DFT-r2SCAN run on ZnAs (Pbca), temperature: 300, grain: 1 finished: lattice thermal conductivity κL in the c direction at 300 K from the phonon BTE with the r2SCAN functional = 3.48 W/mK; vs measured: thermal conductivity = 2 W/(m K) (295 K, total conductivity measured at 2-400 K)
DFT-r2SCAN run on Cu2ZnSiTe2S2 (Fmm2), temperature: 300 finished: lattice thermal conductivity κL in the c direction at 300 K from the phonon BTE with the r2SCAN functional = 4.06 W/mK